First-principles data

formula, space group, system, method, remark, result, lab value
AgCa₂AsSe, "P6̄m2, no. 187", -, DFT-r2SCAN, -, density 4.61 g/cm³; energy above competing phases 92 meV/atom; cohesive energy 3.87 eV/atom, -
Zr₂B₂C, "R3̄m, no. 166", -, DFT-r2SCAN, -, net magnetic moment 0.0 μB/atom, -
Cu₆Cs(0001) surface, "P3̄m1, no. 164", -, r2SCAN+rVV10, -, surface energy 0.1 J/m2, -
Nb₃BiAgNa₁₁O₁₆, "Cm, no. 8", -, r2SCANh, -, calculated least direct gap 2.61 eV; density 4.64 g/cm³; energy above competing phases 23 meV/atom, -
La₂Hf₂O₇ (lanthanum hafnate), "P2₁, no. 4", "(001)-oriented surface, against: InP", "band alignment (HSE06, as a correction to r2SCAN)", -, barrier for electrons from InP by HSE06 3.41 eV; barrier for holes from InP by HSE06 1.11 eV; limiting barrier from InP by HSE06 1.11 eV, -
Sc₃ON₂, "C2/m, no. 12", -, DFT-r2SCAN, -, net magnetic moment 0.0 μB/atom, -
Ga₂Zn₂O₅(112̄0) surface, "R3m, no. 160", -, DFT-r2SCAN, -, ionization energy 6.3 eV, -
Al₃Mn₂(001) surface, "I4/mmm, no. 139", slab: large, DFT-r2SCAN, -, adsorption energy of NH by r2SCAN -0.55 eV; adsorption energy of NH2 by r2SCAN -1.44 eV; adsorption energy of NH less that of NH2 by r2SCAN 0.88 eV, -
NbTa₂C₃, "Immm, no. 71", -, DFT-r2SCAN, -, calculated band gap 0.0 eV, -
NaInS2, R-3m, -, DFT-r2SCAN, -, density 3.99 g/cm³; energy above competing phases -72 meV/atom; cohesive energy 3.45 eV/atom, -
W₂Tl₂O₇, "P2₁/c, no. 14", -, DFT-HSE06, -, calculated band gap 3.0 eV, -
FeSi-type ruthenium monosilicide(201) surface, "P2₁3, no. 198", -, DFT-r2SCAN, -, surface energy 2.3 J/m2, -
B23C18N23, P-6m2, (0001) surface, DFT-r2SCAN, -, surface energy 0.1 J/m2, -
AlBeLa₃O₇, "P6₃, no. 173", -, DFT-r2SCAN, -, bulk modulus 109 GPa, -
AgLiK₂P₂O₇(001) surface, "C222₁, no. 20", -, DFT-r2SCAN, the crystal distorts in a learned potential, semilocal ionisation energy 5.06 eV; semilocal electron affinity 1.28 eV, -
Rh₂AcSi₂(001) surface, "I4/mmm, no. 139", -, DFT-r2SCAN, -, surface energy 1.2 J/m2, -
FeRhIrGe, I-4m2, -, DFT-r2SCAN, -, bulk modulus 238 GPa, -
CuLaS₂, "P2₁/c, no. 14", -, DFT-r2SCAN, -, density 5.33 g/cm³; cohesive energy 5.13 eV/atom, "density 5.3 g/cm³ (monoclinic, single crystal, X-ray density)"
ScNiAs, F-43m, temperature: 300, "Boltzmann equation in PET-MAD, on a structure that the potential relaxed and DFT didn't", -, share of the lattice thermal conductivity that is tunnelling between modes at 300 K by the Boltzmann equation in a learned potential 0.75 %; share of the heat-carrying phonons' scattering that is by four-phonon collisions at 300 K by the Boltzmann equation in a learned potential 11.0 %; free path beyond which half of the heat is carried at 300 K by the Boltzmann equation in a learned potential 28.4 nm; lattice thermal conductivity along a at 300 K by the Boltzmann equation in a learned potential 10.25 W/(m K); lattice thermal conductivity along b at 300 K by the Boltzmann equation in a learned potential 10.25 W/(m K); lattice thermal conductivity along c at 300 K by the Boltzmann equation in a learned potential 10.25 W/(m K), -
Sr2IrO4, I41/acd, "neutral O vacancy, O-rich", DFT-r2SCAN, -, formation energy 3.2 eV, -
YOs, Pm-3m, -, DFT-r2SCAN, -, formation energy 0.0 eV/atom, -
Cr₄ThC₄, "I4/m, no. 87", -, DFT-r2SCAN, -, net magnetic moment 0.0 μB/atom, -
Sn₂Cu₂Ir₃Hf₃Sc₂Sb₃, "R3m, no. 160", -, DD-r2SCANH with spin-orbit coupling, -, excess of the least direct gap over the band gap by DD-r2SCANH 0.36 eV, -
GaCo₃WV₂Ge₂, "Imm2, no. 44", -, DFT-r2SCAN, -, density 8.94 g/cm³; energy above competing phases 61 meV/atom; cohesive energy 4.91 eV/atom, -
SnZr₉Te₁₇, "P3m1, no. 156", -, DFT-r2SCAN, -, density 6.06 g/cm³; energy above competing phases 66 meV/atom; cohesive energy 4.41 eV/atom; states at Fermi level 0.35 per eV per atom, -
omeiite (OsAs₂), "Pnnm, no. 58", -, DFT-r2SCAN, -, volume 17 Å³/atom, volume 16.82 Å³/atom (diffraction)
ZrHfN₂Cl₂, "R3m, no. 160", carbon replacing nitrogen, "r2SCAN+rVV10, against HSE06's band edges", -, "defect's donor level, below the conduction-band bottom 1.71 eV; defect's acceptor level, above the valence-band top 1.20 eV; defect's deepest level, from the nearer band edge 1.20 eV; peak energy of the acceptor's emission 1.34 eV; defect's classical barrier to capture 0.88 eV", -
Sr2Ir5Ga2, R-3m, -, DFT-r2SCAN, -, volume 18 Å³/atom, -
RbTlSr2TiNb2O10, Cc, -, DFT-r2SCAN, -, net magnetic moment 0.0 μB/atom, -
AuMo₂Ti, "P4/mmm, no. 123", -, DFT-r2SCAN, -, calculated band gap 0.0 eV, -
WTi₃C₄, "P6₃/mmc, no. 194", -, DFT-r2SCAN, -, formation energy -0.8 eV/atom, -
RuTa4Te4, C2/c, -, DFT-r2SCAN, -, density 8.48 g/cm³; cohesive energy 5.66 eV/atom; states at Fermi level 0.239 per eV per atom, -